- Ac₂MgAg (Fm3̄m): r2SCAN D_calc 7.33 g/cc, E_coh per atom 3.03 eV atom⁻¹, density of states at the Fermi level 0.999 per eV per atom
- Re₃Ni₃IrPt (P6̄m2): r2SCAN elastic shear modulus 121 GPa, E 323 GPa
- CsCaBr3 (Cmcm): HSE06 calculated minimum vertical gap between the valence and conduction bands 5.75 eV
- Al₃CrO₆ (P1̄): r2SCAN+U formation energy -3.13 eV atom⁻¹
- CdPtF₆ (R3̄): r2SCAN+rVV10 formation energy -1.94 eV atom⁻¹
- TlFe(SO₄)₂ (R3̄): r2SCAN+U formation energy -1.59 eV atom⁻¹
- cubic perovskite CsCaF3 (Pm-3m): r2SCAN0 atomic volume 18.3 Å3/atom
- WCoB (P6̄2m): r2SCAN elastic shear modulus 183.4 GPa, E 465 GPa
- AuCrS₂ (R3̄m): r2SCAN elastic shear modulus 32 GPa, E 86 GPa
- Na₂Ba₂OTe₂ (I4/mmm): HSE06 formation energy -1.64 eV atom⁻¹
- RbNiWCl₆ (Pmc2₁): r2SCAN+U+rVV10 magnetic moment per atom 0.00 Bohr magnetons per atom
- CsRbNaSb (F-43m): r2SCAN+rVV10 magnetic moment per atom 0.00 Bohr magnetons per atom
- Rb₃Cu₈Se₆ (C2/m): PBE D_calc 5.51 g/cc, signed distance to the hull of all other phases (positive above) 14 meV atom⁻¹, E_coh per atom 3.17 eV atom⁻¹, density of states at the Fermi level 0.34 per eV per atom
- MgNi₂(BO₃)₂ (Pnn2): r2SCAN+U atomic volume 9.2 Å3/atom
- CaIrO4 (P21/c): r2SCAN D_calc 6.50 g/cc, signed distance to the hull of all other phases (positive above) 60 meV atom⁻¹, E_coh per atom 5.02 eV atom⁻¹
- alpha-TeO2 (P41212): HSE06 calculated minimum vertical gap between the valence and conduction bands 4.20 eV, calculated E_gap with SO coupling 4.06 eV, D_calc 5.75 g/cc, signed distance to the hull of all other phases (positive above) 12 meV atom⁻¹ [experimental value: smallest direct gap 3.79 eV (alpha-TeO2 (paratellurite), powder, diffuse reflectance spectroscopy), optical gap 3.75 eV (α), density 6 g/cm³ (paratellurite, 293 K)]